DFT results

| crystal | space group | system | theory | remark | result | measured |
|---|---|---|---|---|---|---|
| Co3CuInBi | P3m1 | - | vdW-DF-cx | - | density of states N(E) averaged over approximately E_F ± 0.2 eV 0.952 states/eV per atom; spin polarisation in the vicinity of the Fermi level -0.90 %; maximum atom-resolved spin moment 0.613 μ_B | - |
| Zn2CdPb4STe6 | Cm | same cell size and shape as Zn2CdHg4STe6 | GGA-PBEsol | - | calculated VBM–CBM gap 0.38 eV | - |
| HgInTeI | P3m1 | +1.6% biaxial strain in the (0001) plane | LDA | - | mean atomic volume 34.8 Å3/atom | - |
| Ir2Ga2Sn | P-3m1 | - | r²SCAN | - | C33 267.5 GPa; C44 36.63 GPa; ν (Hill average) 0.370; polycrystalline longitudinal elastic wave velocity v_l 4.328 km/s; transverse elastic wave velocity in the polycrystal 1.963 km/s; Debye characteristic temperature from elastic data 255.1 K | - |
| MgHf4TiNi6 | Imm2 | +0.5% biaxial strain in the (001) plane | r²SCAN | - | density of states N(E) averaged over approximately E_F ± 0.4 eV 0.706 states/eV per atom; E_strain 0.395 meV atom⁻¹; average in-plane normal stress (+ tensile, − compressive) 0.971 GPa | - |
| ScV2Ga4 | I4/mmm | - | MACE-MPA-0 (machine-learned potential) | - | C44 55.67 GPa; ν (Hill average) 0.273; polycrystalline longitudinal elastic wave velocity v_l 5.636 km/s; transverse elastic wave velocity in the polycrystal 3.151 km/s; Debye characteristic temperature from elastic data 418.5 K | - |
| K2PdF3Cl | Amm2 | - | GGA-PBEsol | - | Debye characteristic temperature from elastic data 223.7 K | - |
| CsLi2AsO4 | I-42m | - | HSE | - | mean atomic volume 14.8 Å3/atom | - |
| 21H-SiC | - | (0001) plane strained biaxially by -2% | TM | - | calculated VBM–CBM gap 1.43 eV | unstrained SiC (4H, P63mc): band gap = 3.23 eV (300 K) |
| KTlZn2Bi2 | P-3m1 | - | SevenNet-l3i5 (machine-learned potential) | - | isotropic shear modulus μ (Hill approximation) 7.31 GPa; Hill-averaged Young's modulus 19.28 GPa; C11 39.22 GPa; C12 23.44 GPa; C13 8.70 GPa; C33 18.62 GPa | - |
| Rb4ZrTiBi4 | I222 | - | r²SCAN | - | ΔE_f -0.48 eV/atom | - |
| Ti3Se4Te2 | P-6m2 | - | rev-vdW-DF2 | - | ΔE_f -0.86 eV/atom | - |
| LaSO | Cmce | - | GGA-PBEsol | without LO-TO splitting | highest optical phonon frequency at Γ 502 cm^-1 | highest zone-centre phonon = 498 cm⁻¹ (powder, Raman) |
| MgY2Se4 | I-4 | on the lattice of MgIn2Se4 | LDA | - | calculated minimum direct band gap 2.199 eV | - |
| stumpflite (PtSb) | - | - | AM05 | - | mean atomic volume 20.5 Å3/atom | volume = 20.20 Å³/atom (diffraction) |
| NbSe2Cl2 | - | two-dimensional structure, in-plane uniaxial ε = -1%, ⊥ shortest lattice translation | GGA-PBEsol | - | E_strain 0.548 meV atom⁻¹; uniaxial stress (tension positive) -0.507 N/m | - |